DFT results

Within PBEsol, KLiTa2O6 [C2] is found to have a directionally averaged hole effective mass (harmonic mean) of 1.605 m₀.

As measured, SnS2 (P-3m1) has a band gap of 2.22 eV (single crystal, n-type, grown by chlorine vapor transport). Within vdW-DF-cx, berndtite (stannic sulfide) [P-3m1] is found to have a computed energy gap of 1.1 eV.

Sr2SnFeO6 [Fm-3m] was studied in r2SCAN, where its formation energy from the elements equals -2.3 eV/atom.

ScAl3O6 [R-3] was studied in MACE-MPA-0+D3(BJ) (machine-learned potential), where its cell volume per atom equals 10 Å3/atom.

Within SevenNet-l3i5 (machine-learned potential), Pb2TiMnO6 [Fm-3m] (remark: not the ground state) is found to have a cell volume per atom of 12 Å3/atom.

Measurements on ZrO2 (Pca21) find a = 5.26, b = 5.068, c = 5.077 Å (diffraction, on the paper's own axes). Measurements on ZrO2 (phase not stated) find a density of 5.76 g/cm³. ZrO2 (zirconium(IV) oxide) [Pca2_1] was studied in PBE, where its a-axis lattice constant equals 5.309 angstrom, its b-axis length equals 5.085 angstrom, its cell length c equals 5.114 angstrom, its crystallographic density Dx equals 5.928 g/cc, its average nearest-neighbor distance equals 2.070 angstrom and its shortest Zr–X distance (X any atom) equals 2.040 angstrom.

WMoS2Se2 [Pm] (+2% biaxial strain in the (001) plane) was studied in rev-vdW-DF2, where its electron effective mass equals 0.72 m₀.

Within r2SCAN, Zn3Sb2 (trizinc diantimonide) [Pn-3m] (at 4 GPa) is found to have a computed energy gap of 0.0 eV.

Within EAM (force field), hcp metallic silver [P6_3/mmc] (+1.5% biaxial strain in the (11-20) plane) is found to have a strain-induced change in total energy of 3.532 meV per atom and an average in-plane stress (tensile positive) of 2.191 GPa.

Within MACE-MPA-0 (machine-learned potential), Li4SnO4 [P-1] is found to have a frequency of the lowest Γ-point optical mode (negative values denote imaginary frequencies) of 103.4 cm-1.

Within RPBE, a two-dimensional crystal of HfSTe is found to have an average in-plane Young's modulus of the sheet of 55.20 N/m.

Within PBE, SnSiO4 [Cc] (remark: doubtful) is found to have a b-axis length of 9.990 angstrom and a cell length c of 9.766 angstrom.